We ran PBEsol on perovskite potassium magnesium fluoride (Pm-3m, No. 221) and found that its aggregate compressional wave velocity VP is 6.624 km/s, its vt (polycrystal) is 3.895 km/s and its Debye temperature from elastic constants is 551.6 K. Experimentally, KMgF3 (Pm-3m) has a longitudinal speed of sound of 6.683 km/s (perovskite, single crystal, 298 K, Hill average of single-crystal constants, ultrasonic pulse), a transverse speed of sound of 3.938 km/s (perovskite, single crystal, 298 K, Hill average of single-crystal constants, ultrasonic pulse) and a Debye temperature of 547 K (295 K, from elastic constants, from the room-temperature average sound velocity listed by Poirier). We ran SevenNet-l3i5 (machine-learned potential) on CrPb2 (P6_222, No. 180) and found that its c11 is 56.05 GPa, its c12 is 47.01 GPa, its c13 is 32.55 GPa, its c33 is 53.63 GPa and its c44 is -36.13 GPa. When B2 YCu is calculated with LDA (VWN), the electronic density of states near the Fermi level (within about 0.2 eV) is 0.571 states/eV per atom, the average band velocity magnitude at EF is 5.947 10⁵ m/s, the orientationally averaged unscreened plasma frequency is 5.220 eV and the ρ × λ (directional average) is 11.16 10⁻¹⁶ Ω m². When AlB3N4 (P-43m) is calculated with PBEsol, the formation energy is -1.11 eV/atom.